DFT-PBEsol predicts that BiCdGeP (I2₁2₁2₁) has an incompressibility of 50 GPa. PET-OMAD-S (machine-learned potential) predicts that InN₄Sc₂Y (I4/mmm) has a G_Hill of 116.7 GPa, an E_VRH of 288.6 GPa, a stiffness matrix element C11 of 333.0 GPa, a stiffness matrix element C12 of 91.00 GPa, a stiffness matrix element C13 of 114.9 GPa and a stiffness matrix element C33 of 337.9 GPa. r²SCAN+SOC gives Cu3AuN (Pm-3m) a volume per atom of 12.0 Å^3/atom. PET-OMat-S (machine-learned potential) predicts that CdHg₄Te₅ (Imm2) has an E_form of -0.22 eV/atom. EAM (force field) gives Ta₂TiW₅ (I4/mmm) a G_Hill of 114.1 GPa, an E_VRH of 296.0 GPa, a stiffness matrix element C11 of 373.5 GPa, a stiffness matrix element C12 of 178.6 GPa, a stiffness matrix element C13 of 181.5 GPa and a stiffness matrix element C33 of 359.2 GPa. DFT (r2SCAN) gives Br₆Li₂RbSb (R3̄) a wavenumber of the lowest-lying optical phonon at the Brillouin zone centre (negative if imaginary) of 40.00 cm^-1. DFT (LDA) predicts that Ag₂GeMgS₄ (I4̄) has a hole effective mass mh* harmonically averaged over directions of 0.516 m_e. WC gives 2H delafossite cuprous aluminate a volume per atom of 10.0 Å^3/atom. In experiments on CuAlO2 (P63/mmc), the volume is 9.99 Å³/atom (diffraction). DFT (LDA) gives AgCs₂Sb (Cmcm) (remark: doubtful: it includes the strain energy of another functional's geometry) an E_form of -0.38 eV/atom. SevenNet-l3i5 (machine-learned potential) predicts that PbSe₄Sr₄Te (I4/m) has a volume per atom of 32.4 Å^3/atom. DFT-PBEsol predicts that As₂Ga₂In₅P₅ (R3m) (-1.5% equibiaxial strain in (0001)) (remark: without LO-TO splitting) has a highest-frequency Γ mode without LO–TO splitting of 365 cm^-1. rev-vdW-DF2 predicts that GeHfPt (Pnma) has a volume per atom of 17.0 Å^3/atom. DFT (LDA) gives BiNiSc₂ (Amm2) a volume per atom of 19.7 Å^3/atom. PET-OMat-S (machine-learned potential) gives ScV3N4 (Cmmm) (remark: without LO-TO splitting) a highest-frequency Γ mode without LO–TO splitting of 661 cm^-1. MS0 gives AlPd₂Ta (P4/mmm) (-1% equibiaxial strain in (001)) a volume per atom of 14.7 Å^3/atom. DFT-PBEsol gives Mg3AuZn2 (P4/mmm) a volume per atom of 17.3 Å^3/atom.